Simulation summary

Calculations on Ti$_{7}$Ni (I4/mmm) with MACE-MPA-0 (machine-learned potential) yield a shear modulus (Hill average) of 27.37 GPa, a Young's modulus (Hill average) of 76.02 GPa, an elastic constant C11 of 151.4 GPa, an elastic constant C12 of 93.26 GPa, an elastic constant C13 of 102.2 GPa and an elastic constant C33 of 127.5 GPa.

Calculations on C$_{8}$H$_{20}$AuF$_{6}$N$_{4}$P (C2/m) with HSE06+D3 yield a lattice constant a of 12.26 Å, a lattice constant b of 7.152 Å, a lattice constant c of 8.571 Å, a density of 2.299 g/cm³, a mean distance to the nearest neighbour of 1.221 Å and a β of the conventional cell of 98.54 °. When it is measured, a = 12.255, b = 7.216, c = 8.599 Å (single crystal, 90 K, single-crystal X-ray diffraction, on the paper's own axes).

Calculations on ordered Sn$_{2}$NTe$_{0.5}$Se$_{0.5}$ (P$\bar{6}$m2) with r2SCAN meta-GGA yield a formation energy of 0.35 eV/atom.

Calculations on V$_{5}$RuGe$_{2}$ (P$\bar{4}$m2) (-1.6% axial strain in the [100] direction) with HSE03 yield a volume of 12.9 Å³/atom.

Calculations on Ti$_{3}$Ir$_{2}$PdGaAl$_{2}$ (Amm2) with PET-MAD-S 1.6 (machine-learned potential) (remark: without LO-TO splitting) yield a highest zone-center phonon frequency of 356 cm-1.

Calculations on C$_{2}$H$_{6}$Zn (P2$_{1}$/c) with HSE06+BSE yield a binding energy of the lowest direct exciton of 1.377 eV, an energy of the lowest bright exciton of 4.615 eV and a refractive index at 589 nm with excitons of 1.850.

With DFT (PBEsol), we obtain for TiPd$_{2}$ (I4/mmm) a theoretical band gap of 0.00 eV.

With MACE-MPA-0 (machine-learned potential), we obtain for Fe$_{3}$Rh$_{2}$PdNi$_{6}$ (Pmm2) a bulk modulus of 198 GPa.

Calculations on CaK$_{2}$Se$_{2}$ (P$\bar{3}$m1) (+0.8% equibiaxial strain in (10$\bar{1}$0)) with DFT-LDA (remark: doubtful) yield a hole mass (harmonic mean over directions) of 2.212 m_e.

With r2SCAN meta-GGA, we obtain for Li$_{2}$MgSi (F$\bar{4}$3m) a volume of 15.9 Å³/atom.

Calculations on MnFe$_{5}$Ga$_{4}$ (P4/mmm) with HSE06 hybrid DFT (remark: doubtful: the cell isn't fully relaxed) yield a formation energy of 0.07 eV/atom.

Calculations on SrYAuS$_{3}$ (C2/m) with vdW-DF3-opt2 yield a formation energy of -1.71 eV/atom.

With DFT-LDA, we obtain for Nb$_{3}$TeCl$_{7}$ (P3m1) a mean electron effective mass of 1.79 m_e.

With DFT (PBEsol), we obtain for ZrCuGe$_{2}$ (P4/nmm) a volume of 16.1 Å³/atom.

With HSE06 hybrid DFT, we obtain for bismuth-IV (-2% axial strain in the [010] direction) (remark: doubtful) an energy relative to the unstrained cell of 1.601 meV/atom.

Calculations on lithium aluminum oxide (LiAlO$_{2}$) (I$\bar{4}$2d) with DFT-LDA yield a formation energy of -3.10 eV/atom. Experimentally, LiAlO2 (P41212) has a formation enthalpy of -1188 kJ/mol (298.15 K, isoperibol solution calorimetry).

Calculations on CrCo$_{2}$Ir$_{2}$ZnGa$_{2}$ (P4mm) with MACE-MPA-0 (machine-learned potential) yield a volume of 13.0 Å³/atom.

With r2SCAN+rVV10, we obtain for VSn$_{2}$PtSe$_{8}$ (P3m1) (-1.6% axial strain in the [0001] direction) a net magnetic moment of 0.11 μB/atom.

With r2SCAN meta-GGA, we obtain for Tl4MnSnF12 (R-3m) (at 6 GPa) a net magnetic moment of 0.17 μB/atom.

With HSE06+D3, we obtain for C$_{6}$H$_{17}$PN$_{2}$O$_{5}$ (P$\bar{1}$) a volume of 7.8 Å³/atom.

With PET-MAD-S 1.6 (machine-learned potential), we obtain for ordered Ga$_{0.2}$Al$_{0.8}$N (I4/m) (-1.5% axial strain in the [100] direction) a volume of 8.4 Å³/atom.

With PBEsol+D3(BJ), we obtain for hexagonal lithium peroxide (remark: doubtful) a hole mass (harmonic mean over directions) of 2.492 m_e.

Calculations on ordered Zr$_{0.5}$Ti$_{0.5}$Pt$_{5}$P (I4/mmm) with PET-MAD-S 1.6 (machine-learned potential) yield an elastic constant C44 of 50.93 GPa, a Poisson's ratio (Hill average) of 0.343, a longitudinal speed of sound in a polycrystal of 4.175 km/s, a transverse speed of sound in a polycrystal of 2.040 km/s and an elastic Debye temperature of 273.3 K.

Calculations on C$_{4}$H$_{7}$BrINS$_{2}$ (Cc) (under 3 GPa) with HSE06+D3(BJ) yield a theoretical smallest direct gap of 3.439 eV.